DFT-r2SCAN gives AlGa3InP2As3 (space group Cm) an electron effective mass of 0.09 electron masses.
HSE06@PBE gives SrK4Se2F2 (space group P4/mmm) a calculated widest gap near the Fermi level of 2.091 eV and a calculated gap between filled and empty levels of 2.091 eV.
SevenNet-l3i5 (machine-learned potential) gives a (11-20) slab of AlIn2As3 (space group P3m1) (8.5 Å thick film) a surface energy of 0.46 J/m².
PW91 predicts that a phosphorus-on-tellurium substitution in a sheet of PtTe2 (P doping level: 7.14%) (remark: doubtful: the moment doesn't fit the electron count, so bands are partly filled on this k-mesh) has a net spin moment of the cell of 0.500 μB and a largest spin moment on one atom of 0.076 μB.
DFT-PBEsol predicts that CuSiO3 (space group Cm) has a calculated band gap of 0.00 eV. Experiment gives CuSiO3 (dehydrated dioptase, R-3) a band gap of 3.52 eV (powder, 300 K, UV-VIS reflectance).
DFT-PBE predicts that a (100) slab of ordered CoGe0.5Si0.5 (space group P2_1) (4.5 Å thick film) has a surface energy of 1.41 J/m².
DFT-HSE06 gives a (11-20) slab of CuPt-ordered In0.5Ga0.5As (space group R3m) (10.4 Å thick film) an ionization energy of 5.27 eV.
DFT-PBEsol predicts that rock salt ScN (space group Fm-3m) has a volume of 11.2 Å³ per atom. Experiment gives it a volume of 10.94 Å³/atom (diffraction).
MACE-MPA-0 (machine-learned potential) gives Sn substituting for As (site 2 of 5) in In4Ga2PAs5 (space group P3m1) (1 in 15) a substitution energy of 0.97 eV.
DFT-PBE gives a neutral Ti vacancy in Li5TiP3 (space group P-1) (36-atom cell, from the pure elements) (remark: doubtful: it includes the strain energy of another functional's geometry) a formation energy of 5.82 eV.
DFT-PBEsol predicts that Cu substituting for Pt in RuPtAl2 (space group Fm-3m) (1 in 8) has a density of states within about 0.4 eV of the Fermi level of 0.323 states/eV per atom.
DFT-r2SCAN gives a (0001) slab of alpha-quartz GeO2 (space group P3_121) (9.6 Å thick film) (remark: doubtful: it includes the strain energy of another functional's geometry) a surface energy of 0.62 J/m².
PBE+D3(BJ) predicts that a neutral gold-on-lead antisite defect in PbAu2P2 (space group Cmcm) (30-atom host supercell) has a density of states within about 0.4 eV of the Fermi level of 0.301 states/eV per atom.
HSE06@PBE gives a 2D slab of Zr2HfSe6 (space group R-3) (3-layer slab) an electron affinity of 4.73 eV.
r2SCAN+SOC predicts that Al2GaIn2P5 (space group R3m) has an electron effective mass of 0.15 electron masses.
WC predicts that a (110) slab of Mn (space group Fm-3m) (12.4 Å thick film) (remark: doubtful) has a work function of 4.45 eV. Experimentally, Mn (I-43m) has a work function of 3.89 eV.
DFT-PBEsol gives AlAgS2 (space group P3m1) a calculated smallest direct gap of 1.882 eV. When AlAgS2 (chalcopyrite, I-42d) is measured, the band gap is 3.13 eV.
DFT-PBEsol gives Ag substituting for Si (site 1 of 2) in GeSi3O8 (space group Immm) (1 in 9) a lattice constant a of 5.537 Å, a lattice constant b of 6.080 Å, a lattice constant c of 6.072 Å, a mean distance from the doped site to its 6 nearest neighbours of 1.987 Å and a change in volume per atom of 3.914 %.
PBE0@PBE predicts that Ge2InSbTe5 (space group Cm) has a calculated band gap of 1.24 eV.
PBE+D3(BJ) gives a (100) slab of ordered In0.5Ga0.5N (space group Pmn2_1) (10.2 Å thick film) a calculated smallest direct gap of 0.789 eV. Measurements on In0.5Ga0.5N (alloy, wurtzite, P63mc) find a band gap of 1.75 eV (film, 295 K, optical absorption).
DFT-PBEsol predicts that ordered PbTe0.5S0.5 (space group P4/mmm) has a density of 7.996 g/cm³, a mean distance to the nearest neighbour of 3.098 Å, a mean distance from S to its 6 nearest neighbours of 3.100 Å and a mean distance from Te to its 6 nearest neighbours of 3.100 Å.
PET-OMat-S (machine-learned potential) gives marcasite-type RuAs2 a volume of 17.2 Å³ per atom. As measured, it has a volume of 16.61 Å³/atom (diffraction).
PBE+D3 gives the (010) surface of Li2ZnGeO4 (space group C2/m) (4.4 Å film) an ionization energy of 5.26 eV.
AM05 predicts that Al2In6SbAs7 (space group Amm2) has a volume of 28.0 Å³ per atom.